Calculated properties

MACE-MPA-0 (machine-learned potential) predicts that Ba2 Ge1 Sn1 Zn2 in P-6m2, no. 187 has a single-crystal elastic constant C44 of 22.93 GPa, a Poisson's ratio (Voigt–Reuss–Hill average) of 0.261, an isotropic aggregate V_P of 3.541 km s⁻¹, a speed of sound (shear waves, polycrystal) of 2.013 km s⁻¹ and an elastic-constant Debye temperature T_D of 213.7 K.
DFT-r2SCAN predicts that Ir2CuAgAl4 in C222 has an E_form of -0.64 eV/atom.
PBE0-1/3 predicts that Ga4 P3 Sb1 in P3m1, no. 156 has an average volume per atom of 22.1 A^3/atom.
SCAN+rVV10 predicts that Cr1 Ir3 in Pm-3m, no. 221 has an electronic density of states near the Fermi level (within about 0.2 eV) of 0.632 states/eV per atom, an average v_F of 6.233 10⁵ m/s, a spin polarization around the Fermi energy of 35.95 % and a largest atomic spin magnetic moment of 2.044 μ_B.
PET-OMat-S+D3(BJ) (machine-learned potential) gives O2 S1 in Pmc2_1, no. 26 an average volume per atom of 14.2 A^3/atom. In the lab, O2 S1 (Aea2) shows a volume of 18.45 Å³/atom (143 K, diffraction).
r2SCAN+D3(BJ)-ATM predicts that As3 Be4 Na4 P1 in I4mm, no. 107 has an orientationally averaged effective hole mass (harmonic average) of 0.328 m_0, a highest Γ-point phonon frequency of the simulation cell of 566.3 cm-1 and an alloy formation enthalpy from the P4/nmm parent compounds NaBeP and NaBeAs of 1.591 meV/atom.
vdW-DF-cx predicts that Bi1 F6 Hg1 Li1 in P3, no. 143 (+0.5% axial strain in the [0001] direction) has a computed VBM–CBM gap of 3.04 eV.
DFT-r2SCAN predicts that Cd1 Sc1 Se2 in R-3m, no. 166 has a theoretical density of 5.704 g cm⁻³, an average nearest-neighbor distance of 2.795 Å, a cell parameter a of 3.868 Å, a lattice parameter c of 21.26 Å and an average distance from the Cd site to its 6 nearest neighbors of 2.972 Å.